Simulation summary

| crystal | symmetry | case | functional | remark | result | experiment |
|---|---|---|---|---|---|---|
| In₂GaPSb₂ | P3m1 | using the In₂GaAsSb₂ cell parameters | DFT-PBEsol | - | calculated electronic band gap 0.00 eV | - |
| TiNiGe | Pnma | - | DFT-PBE | - | E_f -0.67 eV atom⁻¹ | - |
| MgS (magnesium sulfide) | P6₃mc | under 1.5 GPa pressure | DFT-PBEsol | - | minimum optical phonon frequency ω_min at the Γ point (imaginary modes negative) 32.13 cm-1; ⟨ε_∞⟩ 4.125; isotropically averaged refractive index n(λ → ∞) 2.031; refractive index difference n_e − n_o 0.007 | MgS (B1, Fm-3m) at ambient pressure: refractive index = 2.271 (at 589 nm); MgS (rock salt, Fm-3m) at ambient pressure: electronic permittivity = 5.1 |
| Bi2TeO6 | R-3 | - | HSE06@PBE | - | calculated electronic band gap 4.05 eV | - |
| CaF2 | Fm-3m | - | DFT-PBEsol | - | unit cell dimension a 5.427 Å; mass density 3.245 g cm⁻³; average nearest-neighbor distance 2.350 Å; minimum distance from Ca to its nearest neighbors 2.350 Å; longest Ca–X distance (X = first-shell neighbor) 2.350 Å | a = 5.463 Å (cubic, 300 K), density = 3190 kg/m³ (fluorite, 298 K) |
| Cd₅S₃SeTe | Imm2 | - | MACE-MPA-0 (machine-learned potential) | - | B_0 44 GPa | - |
| 4H-silicon carbide | - | uniaxial [112̄0] strain of +1% | HSE03 | - | calculated electronic band gap 2.88 eV | unstrained SiC (4H, P63mc): band gap = 3.2 eV (scanning tunnelling spectroscopy) |
| ZrSi2O6 | C2 | +3.6% uniaxial strain along [010], other dimensions held | DFT-PBEsol | - | average nearest-neighbor distance 1.668 Å; minimum distance from Zr to its nearest neighbors 1.934 Å; longest Zr–X distance (X = first-shell neighbor) 1.949 Å | - |
| MgIn₃ intermetallic | P4/mmm | starting from the P4/mmm structure | MS2 | doubtful: it includes the strain energy of another functional's geometry | E_f -0.04 eV atom⁻¹ | - |
| TaW4GeSi9 | I4mm | - | PET-OMAD-S (machine-learned potential) | - | C44 161.1 GPa | - |
| LiAlTe₂ (lithium aluminum telluride) | R3m | - | DFT-PBEsol | - | hole effective mass (harmonic mean over directions) 0.467 mₑ | - |
| Mg₄As₂O₉ | P3̄ | under 4 GPa pressure | DFT-PBE | - | calculated electronic band gap 1.66 eV | - |